Simulation summary

## NaLaSi4 [P-3m1]
DFT-r2SCAN results
bulk modulus: 53 GPa

## HgMnTeO₆ [P312, no. 149]
DFT-r2SCAN results
bulk modulus: 130 GPa

## ZrRe3N6 [P63/mcm]
DFT-r2SCAN results
bulk modulus: 242 GPa

## NiAu₇In [P312, no. 149]
DFT-r2SCAN results
bulk modulus: 149 GPa

## BaPdPt₂ [C2/m, no. 12]
DFT-r2SCAN results
bulk modulus: 113 GPa

## Sc3SiTe2 [C2/m]
DFT-r2SCAN results
bulk modulus: 70 GPa

## alpha-TiO [C2/m]
DFT-r2SCAN results
bulk modulus: 207 GPa

## In3GaO6 [Pna21]
DFT-r2SCAN results
bulk modulus: 152 GPa

## Zr2Si3Te [Cmcm]
DFT-r2SCAN results
bulk modulus: 56 GPa

## BiSb₃S₆ [P2₁/m, no. 11]
r2SCAN+rVV10 results
bulk modulus: 28 GPa

## BiAlF6 [R-3]
DFT-r2SCAN results
bulk modulus: 21 GPa

## MgFeIr [P4/nmm, no. 129]
DFT-r2SCAN results
bulk modulus: 96 GPa

## calcium orthotellurate [R3̄, no. 148]
DFT-r2SCAN results
bulk modulus: 112 GPa

## Sr12Ga4Al10O32Te [I-4]
DFT-r2SCAN results
bulk modulus: 93 GPa

## Al₄SiC₄ [Pmmn, no. 59]
DFT (LDA) results
bulk modulus: 182 GPa
measured: Al4SiC4 (P63mc): bulk modulus 182 GPa (powder, 295 K, energy-dispersive synchrotron X-ray diffraction to 6 GPa)

## Nb₃₁VGe₁₅B [Cm, no. 8]
DFT-r2SCAN results
bulk modulus: 189 GPa

## copper metasilicate [P1̄, no. 2]
r2SCAN+U+rVV10 results
bulk modulus: 89 GPa

## Ru5Rh7 [P3m1]
DFT-r2SCAN results
bulk modulus: 304 GPa

## V₂₈O₄₃ [P2, no. 3]
DFT-r2SCAN results
bulk modulus: 153 GPa

## SrSnBi2 [P4/mmm]
r2SCAN+rVV10 results
bulk modulus: 47 GPa

## W6Al2C5 [P63/mmc]
DFT-r2SCAN results
bulk modulus: 287 GPa

## BaLaHf₂N₄ [P4mm, no. 99]
DFT-r2SCAN results
bulk modulus: 126 GPa

## Ni₆In₂O₉ [R3̄, no. 148]
r2SCAN+U results
bulk modulus: 172 GPa

## LiB38N38 [P-3]
r2SCAN+rVV10 results
bulk modulus: 147 GPa

## DyPaO₄ [Fd3̄m, no. 227]
DFT-r2SCAN results
bulk modulus: 207 GPa

## Ti4GaGe [P-6m2]
DFT-r2SCAN results
bulk modulus: 133 GPa

## NiHf₃S₆ [P31m, no. 157]
DFT-r2SCAN results
bulk modulus: 64 GPa

## Ti₄Os₅Si [P4/mmm, no. 123]
DFT-PBEsol results
bulk modulus: 278 GPa

## Pd₃S₂ [R32, no. 155]
DFT-r2SCAN results
bulk modulus: 113 GPa

## Sc₃₇Si₃₀S₇ [Cmm2, no. 35]
DFT-r2SCAN results
bulk modulus: 86 GPa

## tricalcium aluminate [I4/mmm, no. 139]
DFT-r2SCAN results
bulk modulus: 150 GPa

## SrCa₃Mn₈O₁₆ [Pmn2₁, no. 31]
r2SCAN+U results
bulk modulus: 136 GPa